Computed values

Calculations on the yttrium ruthenium zinc carbide Y2RuZnC (space group P4/mmm) ((100)-plane biaxial strain: -1%) with optPBE-vdW yield a density of states N(E) averaged over approximately E_F ± 0.2 eV of 0.327 states/eV per atom, a ΔE vs. the undeformed cell of 4.008 meV per atom and a ⟨σ_∥⟩ (tension positive) of -3.364 GPa.

With LDA, we obtain for TiO (space group P-62m) (-1.5% biaxial strain in the (0001) plane) (remark: doubtful: the average over energy may be far from the value at the Fermi level itself, and can even change the other way) a density of states N(E) averaged over approximately E_F ± 0.2 eV of 0.180 states/eV per atom.

With vdW-DF-C09, we obtain for In2AgAu3Sn3 (space group P3m1) (on the lattice of In2CuAu3Sn3) (remark: doubtful) a density of states N(E) averaged over approximately E_F ± 0.2 eV of 0.290 states/eV per atom.

With LDA (VWN), we obtain for FeB (space group Pnma) (spins alternating (010) planes) a density of states N(E) averaged over approximately E_F ± 0.2 eV of 1.022 states/eV per atom and a maximum site-projected spin moment of 0.832 μ_B. As measured, FeB (Pnma) has an ordered moment of 1.1 μB (for Fe, 4 K, magnetisation).